Within r2SCAN, a sheet of HfTaS2Te2 is found to have a work function of 4.67 eV.
Within PBEsol, CsSrCl3 (Cm) (-1.5% uniaxial strain along [100]) is found to have an energy relative to the unstrained cell of 0.457 meV/atom and a uniaxial stress, positive in tension of -0.250 GPa.
Within PET-OMAD-S (machine-learned potential), ordered Zr0.5Ti0.5O2 (Pc, monoclinic) is found to have a volume of 10.8 Å³/atom.
As measured, MnSe (P63mc) has a volume of 24.70 Å³/atom (diffraction). manganese selenide (P63/mmc, hexagonal) was studied in PBEsol, where its volume equals 17.7 Å³/atom.
HfSiC2 (R3m, rhombohedral) (+1.5% biaxial strain in the (0001) plane) was studied in PBEsol, where its lattice constant a equals 3.332 Å, its lattice constant c equals 66.06 Å, its density equals 7.236 g/cm³, its mean distance to the nearest neighbour equals 1.979 Å, its shortest distance from Hf to its first shell of neighbours equals 2.091 Å and its longest distance from Hf to its first shell of neighbours equals 2.208 Å.
Within BLYP, FePd2Pt (Fmmm, orthorhombic) (spins alternating (100) planes) (remark: doubtful: it includes the strain energy of another functional's geometry) is found to have an energy relative to the ferromagnetic start of 70.22 meV per Fe atom.
Within rev-vdW-DF2, Ge2GaSbTe5 (R3m, rhombohedral) (remark: without LO-TO splitting) is found to have a top optical phonon of 187 cm-1.
Within PBE+D3(BJ), SbVSe4 (P-6m2, hexagonal) (+2% biaxial strain in the (0001) plane) is found to have a strain normal to the (0001) plane of -1.839 %.